Simulation summary

HfSnS2Te2 (space group Imma), +2.4% biaxial strain in the (001) plane by DFT-PBEsol -> volume 27.2 Å³ per atom
Li2CaGe (space group Fm-3m) by vdW-DF-C09 -> volume 17.7 Å³ per atom
rhombohedral Hg<sub>2</sub>MgTe<sub>4</sub>Zn (space group R3m), R3m configuration, 30% heteroatomic pairs by DFT-HSE06 -> volume 33.3 Å³ per atom
rhombohedral AsGa<sub>2</sub>In<sub>2</sub>Sb<sub>3</sub> (space group R-3m) by DFT-r2SCAN -> volume 24.6 Å³ per atom
rhombohedral Al<sub>4</sub>Ga<sub>3</sub>InSb<sub>8</sub> (space group R3m) by MACE-MPA-0+D3(BJ) (machine-learned potential) -> volume 29.5 Å³ per atom
orthorhombic Ge<sub>3</sub>Pb<sub>4</sub>Sn (space group Amm2), pressure: 1 GPa by DFT-PBEsol -> volume 32.2 Å³ per atom
Pb3SnSe2Te2 (space group P4mm) by DFT-PBEsol -> volume 30.5 Å³ per atom
PtBr3 (space group P321) by mBEEF -> volume 28.3 Å³ per atom [experiment: PtBr3 (R-3): volume = 27.06 Å³/atom (diffraction)]
NbRh2 (space group P63/mmc) by DFT-r2SCAN -> volume 15.5 Å³ per atom
orthorhombic Au<sub>7</sub>Cu<sub>2</sub>In<sub>2</sub> (space group Immm) by MACE-MPA-0 (machine-learned potential) -> volume 18.5 Å³ per atom
monoclinic BiNa<sub>2</sub>O<sub>4</sub>Sb (space group C2) by DFT-r2SCAN -> volume 15.4 Å³ per atom
tetragonal Ag<sub>6</sub>AlMg (space group P4/mmm) by DFT-r2SCAN -> volume 17.0 Å³ per atom